Task: estimate the GGA-PBEsol result for CaIn₂Ga₂ (P3̄m1).
Answer: average DOS within approximately ±0.2 eV of the Fermi level 0.363 states/eV per atom, intraband plasma frequency ωp (isotropic average) 4.732 eV, basal-plane Drude plasma energy ħω_p 4.276 eV, c-axis Drude plasma frequency 5.532 eV, direction-averaged ρλ 17.39 10⁻¹⁶ Ω m² and in-plane ρ0 × λ (⊥ c) 20.29 10⁻¹⁶ Ω m²

Task: estimate the PBE0-1/3 result for Ca2MgTe3 (P-3m1).
Answer: calculated minimum direct band gap 4.316 eV

Q: What does r²SCAN-L give for Sn₃Se₄Te₂ (P3̄m1)?
A: The average DOS within approximately ±0.2 eV of the Fermi level is 0.159 states/eV per atom.

Task: estimate the optB88-vdW result for YTaAs (I4/mmm) (+1.5% biaxial strain in the (001) plane).
Answer: average volume per atom 20.9 Å³/atom

Task: estimate the r2SCAN meta-GGA result for LaCeIr2Ga6 (Amm2).
Answer: calculated density 9.239 g/cm^3, mean nearest-neighbour (NN) spacing 2.597 Å, lattice parameter a 6.071 Å, cell length b 6.074 Å, cell length c 10.55 Å and mean interatomic distance between lanthanum and its 16 nearest neighbouring atoms 3.342 Å

Q: What does r2SCAN meta-GGA give for C₄Nb₅Mo₃ (Cm)?
A: The calculated density is 8.227 g/cm^3, the mean nearest-neighbour (NN) spacing is 2.145 Å, the lattice parameter a is 10.76 Å, the cell length b is 6.222 Å, the cell length c is 4.827 Å and the angle between the a and c axes of the conventional cell is 90.37 degrees.

Task: estimate the r²SCAN+SOC result for CsAgPo (P4/nmm) ((001) biaxial strain, ε = +3%).
Answer: calculated minimum direct band gap 0.290 eV

Q: What does r2SCAN meta-GGA give for Ag₂NaNbSe₄ (I4̄2m) (at the lattice parameters of K₂NaNbSe₄)?
A: The calculated VBM–CBM gap is 0.71 eV.

Q: What does r2SCAN meta-GGA give for Cu₂PtIn (I4/mmm) (remark: doubtful)?
A: The c-axis Drude plasma frequency is 8.168 eV.

Task: estimate the GGA-PBEsol result for Ba₂Pd₂TeSe (C2/m).
Answer: ΔHf -1.23 eV per atom

Task: estimate the HSE06 hybrid DFT result for Pb₂SnS₂Te (P3̄m1) (uniaxial [0001] strain of -1.2%).
Answer: average volume per atom 28.2 Å³/atom

Q: What does MGGAC give for TlVF₆ (R3̄m) (remark: doubtful)?
A: The hole eff. mass (directional harmonic avg.) is 1.527 mₑ.

Q: What does r2SCAN meta-GGA give for Mo₃Rh (Fm3̄m)?
A: The average DOS within approximately ±0.2 eV of the Fermi level is 1.827 states/eV per atom, the Fermi-surface average of vF is 2.568 10⁵ m/s, the intraband plasma frequency ωp (isotropic average) is 5.696 eV and the direction-averaged ρλ is 5.223 10⁻¹⁶ Ω m².

Q: What does r2SCAN meta-GGA give for CaH₄O₂BrCl (Cm) (at the lattice parameters of SrH₄O₂BrCl) (remark: without LO-TO splitting)?
A: The highest-frequency Γ mode without LO–TO splitting is 3676 1/cm.

Task: estimate the GGA-PBEsol result for TiTaWRu₃ (P3m1).
Answer: lowest zone-centre optic mode frequency (negative when imaginary) 82.87 1/cm

Task: estimate the PET-OMat-S (machine-learned potential) result for Ta4CuGa (I422).
Answer: compression modulus 189 GPa

Q: What does GGA-PBEsol give for KAgTe (P6₃/mmc)?
A: The CBM effective mass is 0.06 mₑ.

Task: estimate the PET-OMat-S (machine-learned potential) result for CuCd2InSe4 (Cm).
Answer: average volume per atom 27.6 Å³/atom

Q: What does r2SCAN meta-GGA give for tetragonal lead titanate (uniaxial [100] strain of -1%)?
A: The calculated VBM–CBM gap is 2.15 eV.

Q: What does r²SCAN+D4 give for Al₅P₂As₃ (I4̄m2) (remark: doubtful)?
A: The CBM effective mass is 0.33 mₑ.

Task: estimate the GGA-PBEsol result for Hf₂ZrNbN₄ (P4mm).
Answer: average DOS within approximately ±0.2 eV of the Fermi level 0.348 states/eV per atom, polycrystalline shear modulus in the Voigt-Reuss-Hill approximation 161.9 GPa, E_VRH 408.9 GPa, elastic stiffness coefficient c11 499.7 GPa, elastic stiffness coefficient c12 251.4 GPa and elastic stiffness coefficient c13 119.9 GPa

Task: estimate the PET-OMAD-S (machine-learned potential) result for ZnBr3 (C2).
Answer: lowest zone-centre optic mode frequency (negative when imaginary) 27.32 1/cm

Task: estimate the GGA-PBEsol result for HfRuIrIn (F4̄3m).
Answer: average volume per atom 16.3 Å³/atom

Q: What does PET-OMat-S (machine-learned potential) give for Y₃PdAg₂ (P4/mmm) (at the lattice parameters of Y₃PdZn₂)?
A: The lowest zone-centre optic mode frequency (negative when imaginary) is 58.10 1/cm.

Task: estimate the mTASK result for BAl₃P₃As (P3m1).
Answer: hole eff. mass (directional harmonic avg.) 0.373 mₑ

Task: estimate the MVS result for Sc3Co (P63/mmc) (on the lattice of Sc3Sn).
Answer: net magnetic moment μ 0.04 μB/atom

Q: What does PET-OMat-S (machine-learned potential) give for CrNi₄ (I4/m)?
A: The elastic stiffness coefficient c44 is 148.9 GPa, the VRH Poisson's ratio is 0.284, the aggregate compressional wave velocity VP is 6.256 km s⁻¹, the speed of sound (shear waves, polycrystal) is 3.435 km s⁻¹ and the Debye temperature derived from elastic moduli is 515.8 K.

Q: What does r²SCANh give for lithium iron(III) oxide (LiFeO₂) (P2/c)?
A: The calculated VBM–CBM gap is 2.83 eV.

Task: estimate the PET-OMAD-S (machine-learned potential) result for RbAuSe (Cmcm).
Answer: average volume per atom 31.9 Å³/atom
Experiment gives it a volume of 31.76 Å³/atom (diffraction).

Q: What does MACE-MPA-0 (machine-learned potential) give for LaPdGe₂Si (I4mm)?
A: The elastic stiffness coefficient c44 is 48.54 GPa, the VRH Poisson's ratio is 0.316, the aggregate compressional wave velocity VP is 4.511 km s⁻¹, the speed of sound (shear waves, polycrystal) is 2.340 km s⁻¹ and the Debye temperature derived from elastic moduli is 287.4 K.

Q: What does HSE06 hybrid DFT give for V₃Ru₂Ir (C2/m)?
A: The calculated VBM–CBM gap is 0.00 eV.

Task: estimate the r²SCAN+rVV10 result for Ag2CuSbTe4 (I-42m).
Answer: ΔHf -0.01 eV per atom